Calculated properties

Compound & Space group & Case & experiment & Functional & Remark & Result \\
\hline
Sc3Ir2Co & P-3m1 & - & - & WC & doubtful: the average over energy may be far from the value at the Fermi level itself, and can even change the other way & spin polarization near the Fermi level 15.27 % \\
W$_{2}$TiSi$_{2}$C$_{5}$ & #156 & point defect Al$_\text{Si}$ (site 2 of 2), substitution level 1/8 & - & r2SCAN & - & density of states within about 0.4 eV of the Fermi energy 0.351 states/eV per atom \\
MnBiO4 & Cmmm & (010) surface, 6.7 Å film & - & r2SCAN & - & mean NN distance 1.947 Å; film thickness measured between the outermost atomic centers 5.685 Å; minimum atomic pair distance r$_{min}$ 1.875 Å \\
Y$_{5}$AsSb$_{4}$ (1 0 0) surface & #139 & film thickness 4.3 Å & - & HSE12 & - & calculated E$_{g}$ 1.32 eV \\
ZrSSe & #186 & point defect Te$_\text{S}$, substitution level 1/8 & undoped ZrSSe (alloy, P-3m1): band gap 1.32 eV (optical absorption) & DD-RSH-CAM & - & calculated width of the largest electronic gap close to E$_{F}$ 1.093 eV; calculated E$_{LUMO}$ − E$_{HOMO}$ 1.093 eV \\
TiMoCu & P4/nmm & - & - & EAM (force field) & - & elastic tensor component C$_{44}$ 82.59 GPa; Voigt-Reuss-Hill Poisson ratio ν$_{VRH}$ 0.294; aggregate compressional wave velocity V$_{P}$ 5.512 km s⁻¹; transverse acoustic velocity v$_{T}$ in polycrystalline form 2.975 km s⁻¹; θ$_{D}$ from elastic constants 399.4 K \\
NbTe$_{2}$ & #187 & free-standing 2D crystal, 3L & - & HSEsol & - & density of states within about 0.2 eV of the Fermi energy 0.785 states/eV per atom \\
YSi$_{3}$ & #139 & point defect Bi$_\text{Y}$ (12-fold site), substitution level 1/8 & - & r2SCAN-L & - & density of states within about 0.4 eV of the Fermi energy 0.384 states/eV per atom \\
H$_{2}$NiC$_{2}$N$_{4}$ & #58 & point defect Bi$_\text{Ni}$, substitution level 1/4 & - & TPSS & - & total magnetic moment per cell 5 μB; maximum local spin moment 1.456 μB \\
Mg2Cd3Se5 & Cm & Bi substituting for Se (site 1 of 5), 1 in 15 & - & LDA & - & calculated width of the largest electronic gap close to E$_{F}$ 0.384 eV; calculated E$_{LUMO}$ − E$_{HOMO}$ 0.000 eV \\
MoReS$_{2}$Se$_{2}$ & #6 & free-standing 2D crystal, 1L nanosheet & - & TASK & - & density of states within about 0.2 eV of the Fermi energy 0.494 states/eV per atom \\
TiNb2C2 & C2/c & Ag substituting for Ti, 1 in 6 & - & OFR2 & doubtful: it includes the strain energy of another functional's geometry & ΔE$_{sub}$ 4.11 eV \\
La$_{2}$IrAg & #166 & - & - & optB88-vdW & doubtful & density of states within about 0.2 eV of the Fermi energy 0.410 states/eV per atom \\
βII-Li$_{2}$MnSiO$_{4}$ & - & point defect Bi$_\text{Mn}$, substitution level 1/4 & - & PBEsol & - & total magnetic moment per cell 16 μB; maximum local spin moment 4.113 μB \\
Sr$_{2}$GaNbO$_{6}$ (1 0 0) surface & #87 & film thickness 8.3 Å & - & PBEsol & - & specific surface energy 1.26 J/m² \\
Ge$_{4}$S$_{2}$SeTe & #9 & point defect Bi$_\text{Te}$, substitution level 1/4 & - & r2SCAN+rVV10 & - & ΔE$_{sub}$ 1.23 eV \\
LaIr$_{2}$GeP & #67 & - & - & N12 & - & density of states within about 0.4 eV of the Fermi energy 0.589 states/eV per atom \\
FeSn & #65 & - & FeSn (hexagonal kagome (CoSn type), P6/mmm): ordered moment 1.85 μB (for Fe, 100 K) & optB86b-vdW & - & density of states within about 0.4 eV of the Fermi energy 0.956 states/eV per atom; spin polarization near the Fermi level -39.48 %; maximum local spin moment 1.722 μB \\
Zn₂HgBeS₄ & R3m, no. 160 & (112̄0) slab, 9.4 Å thick film & - & PBEsol & - & ionization potential 5.83 eV \\
PtNi$_{2}$Ge$_{4}$ (10-11) surface & #166 & film thickness 9.8 Å & - & PBEsol & - & density of states within about 0.2 eV of the Fermi energy 0.438 states/eV per atom \\
IrRh$_{4}$In$_{5}$ & #123 & - & - & PBEsol & - & elastic tensor component C$_{33}$ 215.6 GPa; elastic tensor component C$_{44}$ 92.39 GPa; Voigt-Reuss-Hill Poisson ratio ν$_{VRH}$ 0.332; aggregate compressional wave velocity V$_{P}$ 4.747 km s⁻¹; transverse acoustic velocity v$_{T}$ in polycrystalline form 2.382 km s⁻¹; θ$_{D}$ from elastic constants 313.8 K \\
MnPt$_{2}$Ni$_{9}$ & #164 & - & - & PBEsol & - & lattice parameter a 5.055 Å; c-axis lattice parameter 6.196 Å; crystallographic density D$_{x}$ 11.79 g cm⁻³; mean NN distance 2.507 Å; minimum atomic pair distance r$_{min}$ 2.506 Å \\
Hf$_{5}$MoN$_{6}$ & #187 & neutral point defect V$_\text{Hf}$ (site 3 of 3), vs. pure elements, 48 atoms/cell & - & HSE06 & doubtful: it includes the strain energy of another functional's geometry & energy of formation 1.86 eV \\
MgIr$_{2}$Zn$_{6}$ (11-20) surface & #166 & film thickness 14.6 Å & - & HSE12s & - & calculated E$_{g}$ 0.00 eV \\
Ni3Au & I4/mmm & Li substituting for Ni (site 1 of 2), 4.17% Li & - & r2SCAN & - & density of states within about 0.4 eV of the Fermi energy 1.120 states/eV per atom; spin polarization near the Fermi level -72.06 %; maximum local spin moment 0.712 μB \\
HfNi$_{3}$Zn$_{2}$ & #164 & point defect Cu$_\text{Zn}$ (next to 3 Hf, 8 Ni and 3 Zn), substitution level 1/12 & - & HSE06 & - & density of states within about 0.4 eV of the Fermi energy 0.446 states/eV per atom \\
La$_{2}$Au$_{6}$Al & #164 & - & - & r2SCAN & - & lattice parameter a 6.360 Å; c-axis lattice parameter 5.569 Å \\
V5Ga3 & I-4m2 & (100) surface, 3.6 Å film & - & PET-OMAD-S (machine-learned potential) & - & specific surface energy 2.15 J/m² \\
FeAg2ZnO4 & P2/m & - & - & r2SCAN & - & density of states within about 0.4 eV of the Fermi energy 0.194 states/eV per atom; spin polarization near the Fermi level 57.27 %; maximum local spin moment 3.351 μB \\
LaRhBN & P4/nmm & (001) surface, 7.5 Å film & - & PBEsol & - & density of states within about 0.2 eV of the Fermi energy 0.332 states/eV per atom \\
Mn2Co3Ga & P-3m1 & Ge substituting for Ga, 1 in 6 & - & HSE06 & doubtful: the cell isn't fully relaxed & density of states within about 0.4 eV of the Fermi energy 0.398 states/eV per atom; spin polarization near the Fermi level -30.89 %; total magnetic moment per cell 75.25 μB; maximum local spin moment 3.877 μB \\
La$_{2}$FeZnC & #123 & point defect Ni$_\text{Zn}$, substitution level 1/6 & - & HISS & - & spin polarization near the Fermi level 11.37 %; maximum local spin moment 2.837 μB \\